Computed values

We ran MACE-MPA-0 (machine-learned potential) on Ge8Bi2AsP3 in Pm and found that its volume is 21.3 Å³ per atom.
We ran r²SCAN on CoTa₄Ti₅ in P4/mmm (remark: doubtful: it relaxed to a cell whose proportions differ from the given one's by over 8%) and found that its volume is 16.8 Å³ per atom.
We ran PBEsol on SnIn₂Co₂Sb in R3m and found that its volume is 19.0 Å³ per atom.
When SnGa₅Ba₅ in P-6m2 is calculated with r2SCAN+D3(BJ), the volume is 30.5 Å³ per atom.
When Na3Mn2SbO6 in C2/m is calculated with HSE06, the volume is 11.8 Å³ per atom. In the lab, Na3Mn2SbO6 (C2/m) shows a volume of 11.72 Å³/atom (298 K, diffraction).
We ran r2SCAN+rVV10 on SnMn₃ in Pm-3n (remark: not the ground state) and found that its volume is 16.6 Å³ per atom. In experiments on SnMn3 (P63/mmc), the volume is 15.77 Å³/atom (diffraction).
We ran PBEsol on Ru₃TiBa₄O₁₂ in R-3m (under an applied pressure of 5 GPa) (remark: doubtful) and found that its volume is 12.7 Å³ per atom.
When Sn₂Cd₂MgS₅ in R-3m is calculated with r²SCAN, the volume is 21.5 Å³ per atom.
When In3AlN2P2 in Cm is calculated with PBEsol, the volume is 18.5 Å³ per atom.
We ran LDA on L10 iron platinum in P4/mmm and found that its volume is 13.0 Å³ per atom. As measured, it has a volume of 13.70 Å³/atom (diffraction).
When PbPtNb in P-62m is calculated with PET-OMAD-S (machine-learned potential), the volume is 18.7 Å³ per atom.
When TeAsBr in P3m1 is calculated with HSE06+D3, the volume is 28.6 Å³ per atom.
When SnGeTe₃ in P-31m (biaxial ε∥ = -1%, (0001) plane) is calculated with r2SCAN+rVV10, the volume is 31.5 Å³ per atom.
When Rh₄P₄Se₃S in R3 is calculated with r²SCAN, the volume is 16.1 Å³ per atom.
When RuCu8 in I4/mmm is calculated with GFN1-xTB (tight binding), the volume is 14.0 Å³ per atom.
We ran PET-OMat-S (machine-learned potential) on Bi₂Ag₂LiRb₃ in Pm and found that its volume is 38.0 Å³ per atom.